Simulation summary

As measured, PtS2 (1T layered, P-3m1) has a band gap of 1.03 eV (few layers, film, 3.8 nm, 77 K, STS). With sX-LDA, we obtain for an atomically thin sheet of PtS2 (Pbca) (1 ML) a calculated band gap of 2.63 eV.
With r2SCAN meta-GGA, we obtain for a HfZr4CN4(010) slab (Imm2) (6.8 Å thick) (remark: doubtful) a density of states within about 0.2 eV of the Fermi level of 0.219 states/eV per atom.